Simulation summary

As measured, bulk CaMgSi (Pnma) has a band gap of 0.26 eV (photoemission). We ran r²SCAN+D3(BJ) on calcium magnesium silicide (001) (Pnma, no. 62) (16.5 Å thick layer) and found that its computed E_gap is 0.24 eV.
We ran DFT (LDA) on Pb2PF (11-20) (R-3m, no. 166) (8.3 Å thick layer) and found that its computed E_gap is 0.32 eV.
In the lab, bulk Ge2SSe (alloy, Pnma) shows a band gap of 1.38 eV (polarised absorption and photoreflectance). When a 2D form of Ge2SSe (P21/m, no. 11) (thickness 1 layer) is calculated with HSE06@PBE, the computed E_gap is 1.83 eV.
We ran HSE06@PBE on Ge4BiSb3Te10 (Pm, no. 6) (remark: doubtful: the k-points may have missed a band edge, or a crossing of bands) and found that its computed E_gap is 0.68 eV.
We ran GLLB-SC on HfPtS2Se2 (Pm, no. 6) and found that its computed E_gap is 1.03 eV.
When SnGe4Se2Te3 (010) (Cm, no. 8) (8.2 Å thick layer) is calculated with HSE06@PBE, the computed E_gap is 1.00 eV.
Experimentally, Si (Fd-3m) has a band gap of 1.12 eV (diamond cubic, 300 K, absorptance spectroscopy with Tauc analysis). When silicon is calculated with hybrid DFT (HSE06), the computed E_gap is 1.17 eV.
Measurements on ZnTe (P63mc) find a band gap of 2.3 eV (nanostructure, micro-photoluminescence of single nanowires at room temperature). We ran HSE06@PBE on wurtzite zinc telluride (10-10) (P63mc, no. 186) (15.1 Å thick layer) and found that its computed E_gap is 2.29 eV.
Experimentally, bulk TaSi2 (P6222) has a band gap of 0 eV (a metal, no gap). When hexagonal tantalum disilicide (0001) (8.8 Å thick layer) is calculated with DFT (r2SCAN), the computed E_gap is 0.00 eV.
In the lab, MoTe2 (P63/mmc) shows a band gap of 0.88 eV (2H, 300 K, infrared measurement at ambient conditions). When 2H-molybdenum ditelluride is calculated with HSE06@PBE, the computed E_gap is 1.06 eV.
When VCrAs2 (010) (Pmc21, no. 26) (18.5 Å thick layer) is calculated with WC, the computed E_gap is 0.00 eV.
When ScInGa2O6 (R3, no. 146) is calculated with DFT (r2SCAN), the computed E_gap is 3.51 eV.
When Rb2PdC2 (P-3m1) is measured, the optical gap is 2.77 eV (at the absorption edge's inflection point, at an unstated temperature, by diffuse reflectance, on a powder). When Rb2PdC2 (11-20) (P-3m1, no. 164) (10.7 Å thick layer) is calculated with HSE06@PBE, the computed E_gap is 2.01 eV.
When indium(I) chloride (001) (Cmcm, no. 63) (20.3 Å thick layer) is calculated with DFT-PBEsol, the computed E_gap is 1.47 eV.
When a 2D form of InNbP2Br2 (Pm, no. 6) (thickness 1 layer) is calculated with DFT (LDA), the computed E_gap is 0.36 eV.
We ran HSE06@PBE on the (11-20) surface of Al3Sb2As (P3m1) (6.4 Å film) and found that its computed E_gap is 0.69 eV.
Experiment gives bulk NiAl3 (Pnma) a band gap of 0 eV (metallic, no gap). When nickel trialuminide (11-20) (R-3m, no. 166) (7.0 Å thick layer) is calculated with vdW-DF-cx, the computed E_gap is 0.00 eV.
We ran PBEsol+D3 on BiSb3Se4Te2 (Pm) and found that its computed E_gap is 0.20 eV.
Experimentally, bulk CrOCl (Pmmn) has a band gap of 2.8 eV (bulk). When a sheet of CrOCl (Pmmn) (1 layer) is calculated with vdW-DF-C09, the computed E_gap is 0.61 eV.
We ran PW91 on SnSiO4 (Cmmm, no. 65) and found that its computed E_gap is 1.91 eV.
We ran DFT (r2SCAN) on Mg2CdHg2S2Te3 (010) (Cm, no. 8) (6.5 Å thick layer) and found that its computed E_gap is 2.06 eV.
When MgTe (P63mc) is measured, the band gap is 3.49 eV (β, wurtzite, direct). We ran HSE06@PBE on wurtzite magnesium telluride and found that its computed E_gap is 3.14 eV.
Experiment gives Al0.5In0.5N (alloy, wurtzite, P63mc) an optical gap of 2.56 eV (film, sputtered on sapphire, degenerate n-type 10^20-10^21 cm-3, Burstein-Moss shifted). We ran DFT (LDA) on InAlN2 (Pmn21) and found that its computed E_gap is 1.29 eV.
We ran HSE06@PBE on a 2D form of Bi2SSeTe (R3m, no. 160) (2 monolayers) and found that its computed E_gap is 1.28 eV.
In the lab, Nb2O5 (phase not stated) shows a band gap of 3.4 eV (n-type). When R-niobium(V) oxide (110) (3.7 Å thick layer) is calculated with HSE06@PBE, the computed E_gap is 4.54 eV.
We ran DFT-PBE on Hf2ZrC3 (Immm) and found that its computed E_gap is 0.00 eV.
As measured, bulk LiGaSe2 (Pna21) has a band gap of 3.13 eV (295 K, optical transmittance). When LGSe (11-20) (R3m, no. 160) (6.1 Å thick layer) is calculated with MS2, the computed E_gap is 1.83 eV.
We ran r²SCAN+rVV10 on the (100) surface of Ru5Ni (Pmn21) (5.4 Å film) and found that its computed E_gap is 0.00 eV.
We ran LDA (VWN) on a 2D form of MoSeTe (P63mc, no. 186) (thickness 1 layer) and found that its computed E_gap is 1.29 eV.
We ran DFT (r2SCAN) on IrPtRh4Co6 (P1, no. 1) and found that its computed E_gap is 0.00 eV.
When Ba4Zr2TiNbO12 (I4/mmm, no. 139) is calculated with PBEsol+U, the computed E_gap is 0.00 eV.
When MnZnOS (11-20) (P3m1, no. 156) (5.5 Å thick layer) is calculated with DFT-PBE, the computed E_gap is 0.63 eV.